First-principles data

FeCuO₃ [Cmmm] by r²SCAN+U -> maximum on-site magnetic moment 3.81 μB, spontaneous magnetization 0.00 T, absolute spin polarisation at the Fermi level 0.00 %, energetic preference for ferromagnetism over the lowest-lying alternative ordering -49 meV per magnetic atom
Mo₂AlNiO₈ [P1] by r²SCAN+U -> maximum on-site magnetic moment 1.65 μB, spontaneous magnetization 0.00 T, energetic preference for ferromagnetism over the lowest-lying alternative ordering -32 meV per magnetic atom
V₂FeAg₃O₈ [C2/c] by r²SCAN+U -> maximum on-site magnetic moment 4.00 μB, spontaneous magnetization 0.00 T, energetic preference for ferromagnetism over the lowest-lying alternative ordering -3 meV per magnetic atom
Ti₄MgN₂ [Cmcm] by r²SCAN (remark: the magnetic order is undecided) -> maximum on-site magnetic moment 0.25 μB, spontaneous magnetization 0.00 T, absolute spin polarisation at the Fermi level 0.00 %, energetic preference for ferromagnetism over the lowest-lying alternative ordering -4 meV per magnetic atom
Fe2NiAl [F-43m] by r²SCAN -> maximum on-site magnetic moment 2.86 μB, spontaneous magnetization 1.27 T, absolute spin polarisation at the Fermi level 25 %; vs experiment: saturation moment per atom 1.115 μB (inverse Heusler, Hg2CuTi type, SQUID magnetometry)
GaZnPa [P6₃/mmc] by r²SCAN (remark: the magnetic order is undecided) -> maximum on-site magnetic moment 0.63 μB, spontaneous magnetization 0.00 T, absolute spin polarisation at the Fermi level 0.00 %, energetic preference for ferromagnetism over the lowest-lying alternative ordering -5 meV per magnetic atom
CoMgY₄ [F4̄3m] by r²SCAN -> maximum on-site magnetic moment 0.78 μB, spontaneous magnetization 0.00 T, absolute spin polarisation at the Fermi level 0.00 %, energetic preference for ferromagnetism over the lowest-lying alternative ordering -7 meV per magnetic atom
C1b CoMnSb by r²SCAN -> maximum on-site magnetic moment 3.68 μB, spontaneous magnetization 0.73 T, absolute spin polarisation at the Fermi level 68 %, energetic preference for ferromagnetism over the lowest-lying alternative ordering 9 meV per magnetic atom; vs experiment: saturation moment per atom 1.33 μB (C1b)
Sc5MgIn3 [P63/mcm] by r²SCAN (remark: the magnetic order is undecided) -> maximum on-site magnetic moment 0.39 μB, spontaneous magnetization 0.00 T, absolute spin polarisation at the Fermi level 0.00 %, energetic preference for ferromagnetism over the lowest-lying alternative ordering -2 meV per magnetic atom
Ag2MgMnO4 [P2/m] by r²SCAN -> maximum on-site magnetic moment 2.55 μB, spontaneous magnetization 0.00 T, energetic preference for ferromagnetism over the lowest-lying alternative ordering -3 meV per magnetic atom
NiPbF₆ [R3̄] by r²SCAN -> maximum on-site magnetic moment 1.70 μB, spontaneous magnetization 0.00 T, energetic preference for ferromagnetism over the lowest-lying alternative ordering -5 meV per magnetic atom
InV₃N [Pm3̄m] by r²SCAN -> maximum on-site magnetic moment 1.27 μB, spontaneous magnetization 0.00 T, absolute spin polarisation at the Fermi level 0.00 %, energetic preference for ferromagnetism over the lowest-lying alternative ordering -63 meV per magnetic atom